CuSn3O4 (Pmm2, No. 25) by PBE+D3 -> density of states N(E) averaged over approximately EF ± 0.2 eV 0.202 states/eV per atom
Sn2GeSiO8 (I-4, No. 82), +0.8% biaxial strain in the (110) plane by DFT-PBEsol -> E(ε) − E(0) 0.815 meV atom⁻¹, mean in-plane stress σ∥ (positive = tensile) 1.890 GPa
bazirite (BaZrSi3O9), on the lattice of BaTiSi3O9 by DFT-PBE -> computed minimum direct energy gap 5.100 eV
2H-CuAlO2 (P63/mmc), -3% uniaxial strain along [0001] by rigid-ion Morse (force field) (remark: without LO-TO splitting) -> maximum zone-center phonon frequency (no LO-TO splitting) 1108 cm^-1 [experiment: unstrained CuAlO2 (rhombohedral delafossite, R-3m): highest zone-centre phonon = 767.2 cm⁻¹ (Raman spectroscopy)]
LaBiAl2O6 (Fm-3m, No. 225) by DFT-r2SCAN -> electron effective mass m* 0.26 mₑ
W2Mo2SSe7 (Cm, No. 8), -0.75% biaxial strain in the (100) plane by CHGNet 0.3.0+D3(BJ) (machine-learned potential) -> mean atomic volume 19.4 Å³ per atom
Al2TeSe (R3m) by PBEsol0 -> computed minimum direct energy gap 2.594 eV
SnSrTiZrO6 (F-43m, No. 216) by DFT-PBEsol -> softest optical mode frequency at q = 0 (negative if unstable) -160.1 cm^-1, one-third of the trace of the high-frequency dielectric tensor 6.922
SiGe (F-43m, No. 216), on the lattice of SiSn by PET-MAD-S 1.6 (machine-learned potential) (remark: without LO-TO splitting) -> maximum zone-center phonon frequency (no LO-TO splitting) 318 cm^-1 [experiment: Si0.5Ge0.5 (diamond-type random alloy, Fd-3m): highest zone-centre phonon = 490 cm⁻¹ (film, 300 K, Raman scattering)]
Ca4Al6O13 (I-43m), -3% biaxial strain in the (001) plane by DFT-PBE -> E(ε) − E(0) 11.22 meV atom⁻¹, mean in-plane stress σ∥ (positive = tensile) -3.891 GPa
Fe2WMoO8 (P2, No. 3), +1.6% biaxial strain in the (010) plane, other dimensions held by DFT-PBE -> density of states N(E) averaged over approximately EF ± 0.4 eV 0.480 states/eV per atom, spin polarisation near the Fermi level -99.47 %, largest on-site spin moment 3.634 μB, E(ε) − E(0) 5.446 meV atom⁻¹, mean in-plane stress σ∥ (positive = tensile) 5.117 GPa
W2SeTe3 (P-6m2, No. 187), P3m1 order with 0% unlike pairs by DFT-HSE06 (remark: doubtful: it includes the strain energy of another functional's geometry) -> configurational energy relative to the ordered P3m1 structure containing 7% unlike pairs 2.429 meV atom⁻¹